Computed values

With r²SCAN+SOC, we obtain for tetragonal PtCu₂In in I4̄m2 a DOS within ~0.2 eV of EF of 0.318 states/eV per atom and an avg. Fermi velocity vF of 8.583 10⁵ m/s. Calculations on rhombohedral In₂Ga₅As₆Sb in R3m with r2SCAN yield a formation energy of -0.4 eV per atom. Calculations on rhombohedral InGaZnO₄ in R3m (+1.5% shear strain between [0001] and [11-20]) with evGW0@PBEsol yield a calculated Eg of 3.2 eV. As measured, unstrained InGaZnO4 (R-3m) has a band gap of 3.27 eV (powder, optical gap). With PET-OMat-S (machine-learned potential), we obtain for trigonal Mo₄Si₂CN in P3̄m1 (remark: without LO-TO splitting) a highest optical phonon frequency at Γ of 613 cm⁻¹.